formula  space group  case  functional  remark  top zone-centre optical mode [cm⁻¹]  experiment
GaBAs2  R3m  -  PBE  without LO-TO splitting  624  -
V₂MoRu  Fm3̄m  at 1.5 GPa  MACE-MPA-0 (machine-learned potential)  without LO-TO splitting  255  -
Ba₂LaTaO₆  Pmm2  at 8 GPa  PBEsol  without LO-TO splitting  826  -
marcasite FeS2  Pnnm  +1% biaxial strain in the (001) plane  PET-OMAD-S (machine-learned potential)  without LO-TO splitting  449  unstrained FeS2 (Pnnm): highest zone-centre phonon = 455 cm⁻¹ (Raman scattering)